GW (G0W0@HSE06) gives C6H14N4O4S2 in P-1 (at 1 GPa) a calculated VBM–CBM gap of 5.93 eV.

vdW-DF2 gives Ga2SnTe in I-42d (+3% uniaxial strain along [100]) an E_strain of 2.786 meV atom⁻¹ and a longitudinal stress in uniaxial tension (+) or compression (−) of 0.890 GPa.

HSE06 hybrid DFT predicts that Mg14Si5O24 in Pbam, orthorhombic ((001) biaxial strain, ε = +1%) has a volume of 9.9 Å^3/atom. When unstrained Mg14Si5O24 (Pbam) is measured, the volume is 9.72 Å³/atom (diffraction).

DFT-LDA gives Bi4RuCl2 in I4/m, tetragonal a calculated minimum direct band gap of 0.633 eV.

mBJ predicts that Pb3SnS4 in P4/mmm (P4/mmm order) has a calculated VBM–CBM gap of 0.53 eV.

DFT (PBEsol) predicts that V2CrCo9 in P4/mmm has a bulk modulus B of 284 GPa.

r2SCAN+rVV10 predicts that PtMo2ReSe8 in P2/m, monoclinic has a ⟨d⟩ from the Re site to its 6 NNs of 2.499 Å.

MACE-MPA-0 (machine-learned potential) gives In2CaGeO6 in R-3, rhombohedral (20% unlike-species pairs, R-3 ordering) a formation energy of -2.00 eV atom⁻¹.

MACE-MPA-0 (machine-learned potential) predicts that antiperovskite SnSr3O in Pm-3m, cubic ((001) biaxial strain, ε = -1%) has an E_strain of 1.735 meV atom⁻¹ and an average of the two in-plane principal stresses (tension taken as positive) of -1.033 GPa.

r2SCAN+D3(BJ) gives FeTeCl7 in P1, triclinic (at 4 GPa) a lattice parameter a of 6.047 Å, a lattice parameter b of 7.841 Å, a c-axis length of 9.223 Å, a crystallographic density Dx of 3.388 g cm⁻³, a mean nearest-neighbor separation of 2.233 Å and a shortest Cl–neighbor distance in the first coordination shell of 2.116 Å. In experiments on FeTeCl7 (P1), a = 6.539, b = 8.388, c = 9.966 Å (X-ray diffraction, on the paper's own axes).

optB86b-vdW gives NiIrFeV in Pmmm, orthorhombic (+1% (001) biaxial strain, out-of-plane dimension fixed) (remark: doubtful) a magnetization M of 0.40 μ_B/atom.

HSE06 hybrid DFT predicts that Ag15P4S16Cl3 in I-43d, cubic ((110) biaxial strain, ε = +1.5%) has a calculated VBM–CBM gap of 2.45 eV.